Calculated properties

[PBEsol] CuPdV3 [I4mm, No. 107], -3% biaxial strain in the (001) plane: average DOS within approximately ±0.2 eV of the Fermi level = 0.900 states/eV per atom, strain energy = 16.97 meV atom⁻¹, direction-averaged in-plane stress σip (positive for tension) = -6.412 GPa
[r2SCAN] Ba2Si3O8 [P21]: ε(0) = 8.3 [observed: Ba2Si3O8 (P21/c): static permittivity 8.2 (polycrystal, 98.6% dense, Hakki-Coleman resonator)]
[PET-MAD-S 1.6 (machine-learned potential)] ILu3O4 [P4/mmm, No. 123]: G_VRH = 42.13 GPa, Hill Young's modulus EH = 107.9 GPa, elastic stiffness c11 = 206.7 GPa, elastic stiffness c12 = 64.17 GPa, elastic stiffness c13 = 18.86 GPa, elastic stiffness c33 = 144.8 GPa
[HSE06] BaO9Sr2Ti3 [P4/mmm, No. 123], +3% biaxial strain in the (100) plane, other dimensions held: calculated band gap Eg = 3.08 eV